BaPbSn2O6 (space group No. 38), +1% (001) biaxial strain / GW (G₀W₀@PBE) / theoretical E_g 2.14 eV
cubic CsPbCl3 (space group No. 221) / r2SCAN (remark: doubtful: it includes the strain energy of another functional's geometry) / E_form -1.77 eV/atom
K6NbAsSe8 (space group No. 146) / PET-MAD-S 1.6 (machine-learned potential) / cell volume per atom 32.1 Å^3/atom
Mg3Y2As4 (space group No. 215) / PBE / lowest optical phonon frequency at Γ (imaginary shown as negative) 70.88 1/cm / mean electronic dielectric constant ε_∞ 8.165 / orientationally averaged refractive index in the long-wavelength limit 2.857 / birefringence (n_e − n_o) 0.000
MgGe3Zn2O6 (space group P3m1) / rVV10 / theoretical density 4.388 g/cc / mean NN distance 2.033 angstrom / cell length a 3.312 angstrom / c 18.68 angstrom / avg. NN distance at the Ge site (3 neighbors) 2.125 angstrom
Ga2PAs (space group P3m1), on the lattice of Al2PAs / GLLB-SC / theoretical lowest direct bandgap 1.503 eV; vs experiment: GaP0.5As0.5 (alloy, F-43m): smallest direct gap = 2.04 eV (polycrystal, 1e+17 carriers per cm³, 300 K, electroreflectance)
alpha-MgCl2 (space group R-3m), at 4 GPa / LDA / cell volume per atom 18.7 Å^3/atom; vs experiment: MgCl2 (R-3m) at ambient pressure: volume = 21.88 Å³/atom (diffraction)
HfSiC2 (space group R3m), +3.38% shear strain between [11-20] and [1-100] / r2SCAN (remark: doubtful: the k-points may have missed a band edge, or a crossing of bands) / theoretical E_g 1.43 eV
SnGe (space group No. 194) / PET-MAD-S 1.6 (machine-learned potential) / K_0 55 GPa
HfZrN2 (space group No. 187), -1.5% (11-20) biaxial strain / PET-MAD-S 1.6 (machine-learned potential) / strain energy 9.364 meV/atom / half-trace of the in-plane stress tensor (compression negative) -8.655 GPa
InAlO3 (space group No. 148) / HSEsol / theoretical lowest direct bandgap 4.420 eV
NaAgO (space group I4/mmm), +2% uniaxial strain along [001], other dimensions held / PBE / strain energy 1.224 meV/atom / uniaxial stress σ (positive in tension) 1.246 GPa
MgZn2O3 (space group No. 5) / PBE / theoretical density 4.566 g/cc / mean NN distance 1.991 angstrom / cell length a 10.30 angstrom / cell length b 4.628 angstrom / c 6.523 angstrom / conventional unit cell angle β 108.1 degrees
Cd2SeTe (space group No. 166) / PBE / cell volume per atom 26.0 Å^3/atom
NbTaW2Mo4 (space group No. 166) / PBEsol / DOS within ~0.2 eV of E_F 0.452 states/eV per atom
LiLaZn4Ge4 (space group No. 99), uniaxial strain ∥ [110]: +3% / PBEsol / cell volume per atom 19.0 Å^3/atom
CoSb2O4 (space group No. 135) / PBE+U / net magnetic moment μ 0.00 μB per atom
Cs3AgO (space group P63/mmc) / MACE-MPA-0+D3(BJ) (machine-learned potential) / cell volume per atom 37.8 Å^3/atom
Sn5Si3 (space group No. 8), shear strain of +1.5% between the [010] and [001] directions / r2SCAN / theoretical E_g 0.00 eV
GaPO4 (space group No. 82) / r2SCAN / electron effective mass m* 0.54 mₑ
CuSe (space group P63mc) / r²SCAN+D3(BJ) / E_form -0.14 eV/atom; vs experiment: CuSe (P63/mmc): formation enthalpy = -39.5 kJ/mol (298 K)
zinc blende AlAs (space group No. 216), +1.5% (001) biaxial strain / PET-OMat-S+D3(BJ) (machine-learned potential) / cell volume per atom 23.1 Å^3/atom; vs experiment: unstrained AlAs (F-43m): volume = 22.67 Å³/atom (diffraction)
AlP, two-dimensional structure / PBEsol / IP 5.53 eV
SnZrGe2Si2N8 (space group Pm), -1.5% biaxial strain in the (010) plane / PET-OMAD-S (machine-learned potential) / strain energy 5.005 meV/atom / half-trace of the in-plane stress tensor (compression negative) -4.169 GPa
TaW (space group No. 67), -0.5% (100) biaxial strain / PET-OMAD-S (machine-learned potential) / cell volume per atom 16.5 Å^3/atom
CoAuSi2 (space group No. 31), uniaxial strain ∥ [100]: -2.4% / PBE / theoretical E_g 0.00 eV
HfTaSi2 (space group No. 166), uniaxial strain ∥ [11-20]: -1% / PBEsol / DOS within ~0.2 eV of E_F 0.538 states/eV per atom / mean carrier speed at the Fermi energy 4.713 10⁵ m/s / strain energy 0.508 meV/atom / uniaxial stress σ (positive in tension) -0.876 GPa
GeSi9 (space group I-4), -2.4% biaxial strain in the (001) plane / MACE-MPA-0 (machine-learned potential) / cell volume per atom 20.2 Å^3/atom
WCo2 (space group Fd-3m) / PBEsol / DOS within ~0.2 eV of E_F 1.598 states/eV per atom / spin polarization around the Fermi energy -10.59 % / largest on-site spin moment 0.215 μ_B
In2GaP3 (space group Imm2), +0.75% uniaxial strain along [100] / PBE+D3 / cell volume per atom 24.2 Å^3/atom
tetragonal perovskite PbTiO3 / GW (G₀W₀@PBE) / theoretical lowest direct bandgap 3.779 eV
Ti4CoAl7 (space group No. 44) / SevenNet-l3i5 (machine-learned potential) (remark: without LO-TO splitting) / highest Γ-point phonon frequency 372 1/cm